First-principles data

| Formula | Space group | Case | Theory | Remark | Highest phonon wavenumber at q = 0 (without LO–TO splitting) [cm-1] | experiment |
|---|---|---|---|---|---|---|
| HfSnTe4 | Imma | - | PET-OMAD-S (machine-learned potential) | without LO-TO splitting | 169 | - |
| PbZnSe2 | P3m1 | - | DFT (LDA) | without LO-TO splitting | 228 | - |
| brannerite-type ThTi2O6 | - | +3% axial strain in the [001] direction | SevenNet-l3i5 (machine-learned potential) | without LO-TO splitting | 708 | unstrained ThTi2O6 (brannerite (monoclinic), C2/m): highest zone-centre phonon 765 cm⁻¹ (ceramic, Raman spectroscopy) |
| Hg4SeTe3 | P-4m2 | - | DFT-PBE | without LO-TO splitting | 139 | - |
| Cs3Rb5O4 | R3m | - | RPBE | without LO-TO splitting | 279 | - |
| RhRuAl2 | P4/mmm | - | DFT-PBE | without LO-TO splitting | 340 | - |
| rock-salt SrTe | Fm-3m | -1.6% (001) biaxial strain | DFT (LDA) | without LO-TO splitting | 139 | - |
| LiMgPtSn | F-43m | - | optB88-vdW | without LO-TO splitting | 336 | - |
| D019 Ti3Ga | - | -0.75% (0001) biaxial strain | DFT-r2SCAN | without LO-TO splitting | 306 | - |
| rock-salt HfC | - | - | DFT-r2SCAN | without LO-TO splitting | 420 | - |
| 1T-TaSe2 | - | +2% (0001) biaxial strain | optB88-vdW | without LO-TO splitting | 239 | - |
| PbO | Pmn21 | - | DFT (LDA) | without LO-TO splitting | 420 | - |